| Compound | Space group | Case | expt. | Functional | Remark | Theoretical bandgap [eV] |
|---|---|---|---|---|---|---|
| FeSi-type RuGe | - | - | band gap = 0.15 eV (B20 cubic, ceramic, electrical resistivity) | B3LYP | doubtful: the step to a band edge, which was taken from another method's bands, may not hold here | 0.99 |
| cristobalite-type BPO4 | I-4 | -3% biaxial strain in the (001) plane, other dimensions held | - | HSE06@PBE | - | 9.49 |
| ordered P2Se0.5S2.5 | #8 | pressurized to 2 GPa | - | LDA | - | 0.00 |
| diamond cubic Si | - | - | band gap = 1.12 eV (diamond structure) | HSE06 | - | 1.14 |
| ordered W0.75Mo0.25S2 | #187 | +1.2% uniaxial strain parallel to [0001] | W0.75Mo0.25S2 (alloy, P63/mmc): band gap = 2.27 eV (1 layer, 300 K, scanning tunnelling spectroscopy) | PBE+D3(BJ) | - | 0.88 |
| ordered SnS1.25Se0.75 | #8 | (001) biaxial strain, ε∥ = -2.4%, ε⊥ = 0 | unstrained SnS1.25Se0.75 (alloy, P-3m1): optical gap = 1.71 eV (300 K, piezoreflectance) | PBEsol | - | 0.25 |
| Bi2Y2AsCl | #156 | - | - | PBE+D3(BJ) | - | 0.00 |
| tetragonal CsO2 | I4/mmm | at 1.5 GPa | - | PBEsol | - | 0.00 |
| IrLaCsO4 | #107 | - | - | PBEsol | - | 0.00 |
| CaSrAsI | #25 | under biaxial strain of -0.5% in the (001) plane | - | optB88-vdW | - | 0.61 |
| MgC2 | #15 | - | - | GW (G0W0@PBEsol) | - | 4.47 |
| Au2S3 | Fdd2 | - | - | mBJ | - | 0.71 |
| Sn3CaO4 | - | ultrathin sheet | - | HSE06@PBE | - | 2.68 |
| La2Ti2O5Te | P4/mmm | - | - | PBEsol | - | 0.00 |
| AlBiO3 | #160 | - | - | HSE06 | - | 3.93 |
| Ga2TeSe | P3m1 | - | GaTe0.5Se0.5 (alloy, monoclinic, C2/m): band gap = 1.8 eV (nanostructure, photoluminescence) | r2SCAN+D3(BJ) | - | 0.77 |
| CuSc3S3Te2 | #189 | - | - | SCAN | - | 1.14 |
| Ga2AlBAs4 | Pm | at 3 GPa | - | PBE | - | 0.53 |
| rock-salt ScN | - | - | band gap = 0.9 eV | HSE06 | - | 0.92 |
| B2 NiGa | - | - | - | RPBE | - | 0.00 |
| tetragonal perovskite TiPbO3 | - | - | - | PBE0 | - | 3.65 |
| ZnPbSSe | #187 | - | - | PBE | - | 0.84 |
| InHf2C MAX phase | #194 | - | band gap = 0 eV (211 MAX phase, a metal, no gap) | optB88-vdW | - | 0.00 |
| ordered WS1.5Se0.5 | - | ultrathin sheet, uniaxial strain of +4% parallel to the shortest primitive vector | - | HSE06 | - | 1.97 |